Within DFT (LDA), Mg<sub>3</sub>CdSeTe<sub>2</sub>S (No. 25) is found to have a S-wave velocity of the polycrystalline material of 1.859 km s⁻¹ and a θ<sub>D</sub>^el of 204.3 K.
Within rev-vdW-DF2, a neutral Ta vacancy in Ta6CN2 (P312) (27-atom cell, from the pure elements) (remark: doubtful: it includes the strain energy of another functional's geometry) is found to have a defect formation enthalpy ΔH<sub>f</sub> of 3.77 eV.
The (0001) facet of β-Si<sub>3</sub>N<sub>4</sub> (5.8 Å film) was studied in RPBE (remark: doubtful: it includes the strain energy of another functional's geometry), where its surface energy σ equals 2.39 J/m2. In experiments on Si3N4 (phase not stated), the mean surface energy is 1.8 J/m² (clean powder surface).
Within r²SCAN+rVV10, the (010) facet of TlBS<sub>3</sub> (No. 14) (17.6 Å film) (remark: doubtful: it includes the strain energy of another functional's geometry) is found to have a surface energy σ of 0.21 J/m2.
Within DFT (LDA), the (10-10) facet of PdTe<sub>2</sub> (No. 164) (17.7 Å film) is found to have an E<sub>vac</sub> − E<sub>F</sub> of 4.96 eV.
The (010) surface of In3AlP4 (Cm) (6.2 Å film) was studied in HSE06@PBE, where its theoretical bandgap equals 1.33 eV. In the lab, In3AlP4 (alloy, P63mc) shows a band gap of 2.05 eV (nanostructure, 300 K, cathodoluminescence).
Within DFT (PBEsol), ilmenite CdSnO3 (R-3) (remark: doubtful) is found to have a static relative permittivity of 12.4.
Mg3ZnSi2O8 (P-3m1) was studied in DFT (PBEsol), where its c<sub>44</sub> equals 71.06 GPa, its ν<sub>H</sub> equals 0.319, its isotropic aggregate V<sub>P</sub> equals 7.374 km s⁻¹, its S-wave velocity of the polycrystalline material equals 3.805 km s⁻¹ and its θ<sub>D</sub>^el equals 580.1 K.
The (001) facet of Cs<sub>2</sub>Te (No. 62) (5.7 Å film) was studied in DFT (PBEsol), where its theoretical bandgap equals 1.48 eV. Measurements on bulk Cs2Te (Pnma) find a band gap of 3.3 eV.
Within DFT (LDA), the (11-20) facet of L11 CuPt (8.2 Å film) is found to have an E<sub>vac</sub> − E<sub>F</sub> of 5.16 eV.
A Cd-on-In substitution in fluorite-type In<sub>2</sub>Au (1 in 16) was studied in DFT (r2SCAN) (remark: doubtful), where its average DOS within approximately ±0.4 eV of the Fermi level equals 0.309 states/eV per atom.
A two-dimensional crystal of Pt<sub>3</sub>HfS<sub>3</sub>Te<sub>5</sub> was studied in DFT (PBEsol) (remark: doubtful), where its E<sub>vac</sub> − E<sub>F</sub> equals 4.41 eV.
A Pt-on-Co substitution (site 2 of 2) in Co<sub>2</sub>Mg (No. 194) (1 in 24) was studied in DFT (PBEsol), where its average DOS within approximately ±0.4 eV of the Fermi level equals 1.107 states/eV per atom, its electron spin polarization in an energy window around E<sub>F</sub> equals -48.68 %, its total spin moment per cell equals 28.37 μB and its max. atomic spin moment m<sub>s</sub> equals 1.356 μB.
Within DFT (PBEsol), a neutral Mg antisite on the Sc site in ScMg<sub>4</sub>Na (No. 216) (24-atom cell) is found to have an average DOS within approximately ±0.4 eV of the Fermi level of 0.721 states/eV per atom.
Within DFT (PBE), NiPdGeSi (No. 26) is found to have an a-axis lattice constant of 3.467 Å, a lattice constant b of 6.057 Å, a length of lattice vector c of 5.484 Å, a density ρ of 7.665 g/cm³, an average distance from each atom to its closest neighbor of 2.375 Å and a minimum interatomic distance of 2.357 Å.
Within DFT (r2SCAN), the (100) facet of Cu<sub>2</sub>SrSb<sub>2</sub> (No. 129) (4.5 Å film) is found to have an E<sub>vac</sub> − E<sub>F</sub> of 3.97 eV.
The (111) facet of OsMg<sub>2</sub>H<sub>6</sub> (No. 225) (7.6 Å film) was studied in SCAN, where its theoretical minimum direct band gap equals 3.616 eV.
double perovskite WMgCa<sub>2</sub>O<sub>6</sub> was studied in MACE-MPA-0 (machine-learned potential), where its Ca<sub>3</sub>WO<sub>6</sub>–Mg<sub>3</sub>WO<sub>6</sub> mixing energy (P21/c endmembers as reference) equals -48.82 meV/atom.
A sheet of Sb2SeTe2 (R3m) (2 layers) was studied in r²SCAN+D3(BJ) (remark: doubtful), where its electron affinity (EA) equals 3.98 eV.
Within DFT (PBEsol), the (010) surface of InGa3As4 (Cm) (4.1 Å film) is found to have a surface energy σ of 0.48 J/m2.
Within DFT (PBE), a neutral Mg antisite on the Li site in MgLiH<sub>3</sub> (No. 161) (70-atom cell) is found to have an average outward relaxation of the first-neighbor shell around the defect of -0.028 Å and a largest atomic shift in the host crystal of 0.113 Å.
Within PBE+D3(BJ), an As-on-S substitution (next to 3 W) in WTaS<sub>2</sub>Se<sub>2</sub> (No. 156) (under -2.4% of biaxial strain in the (0001) plane, 12.5% As) is found to have an a-axis lattice constant of 3.211 Å, a length of lattice vector c of 12.35 Å, an average nearest-neighbor distance at the 3-coordinate dopant site of 2.539 Å and a per-atom volume change ΔV/V<sub>0</sub> of -0.692 %.
The (110) facet of TaVC<sub>2</sub> (No. 123) (4.3 Å film) was studied in DFT (LDA) (remark: doubtful: it includes the strain energy of another functional's geometry), where its surface energy σ equals 2.11 J/m2.
A two-dimensional crystal of H<sub>4</sub>CdZnO<sub>4</sub> (No. 10) (1 layer) was studied in DFT (r2SCAN), where its electron affinity (EA) equals 1.46 eV.
Within DFT (PBE), C15 ZrFe2 (Fd-3m) is found to have an average DOS within approximately ±0.4 eV of the Fermi level of 0.843 states/eV per atom, an electron spin polarization in an energy window around E<sub>F</sub> of -12.95 % and a max. atomic spin moment m<sub>s</sub> of 1.793 μB. Experimentally, it has an ordered moment of 1.56 μB (MgCu2 type, for Fe).
PtSnS<sub>4</sub> (No. 12) was studied in GLLB-SC, where its hole conductivity effective mass (directional harmonic mean) equals 0.636 m₀.
Within PBE+D3, SnO<sub>2</sub> (No. 154) is found to have a theoretical minimum direct band gap of 1.924 eV. When SnO2 (P42/mnm) is measured, the band gap is 3.6 eV (0 K).
A neutral Li interstitial in ZrTe<sub>2</sub> (No. 164) (27-atom cell) was studied in DFT (r2SCAN), where its average DOS within approximately ±0.4 eV of the Fermi level equals 0.297 states/eV per atom.
Within DFT (PBEsol), the (110) surface of V2RuFe (P4/mmm) (8.3 Å film) is found to have a magnetic moment of 0.11 μ_B/atom.
GaIn<sub>2</sub>P<sub>3</sub> (No. 156) was studied in DFT (r2SCAN), where its a-axis lattice constant equals 4.069 Å and its length of lattice vector c equals 20.02 Å.
Al<sub>2</sub>PSb (No. 115) was studied in hybrid DFT (HSE06), where its theoretical widest gap in the density of states around E<sub>F</sub> equals 1.268 eV and its theoretical energy of the lowest unoccupied state relative to the highest occupied state equals 1.268 eV.
Within DFT (r2SCAN), PdCo<sub>3</sub>GeSi<sub>3</sub> (No. 146) (remark: doubtful: the average over energy may be far from the value at the Fermi level itself, and can even change the other way) is found to have an average DOS within approximately ±0.4 eV of the Fermi level of 0.356 states/eV per atom.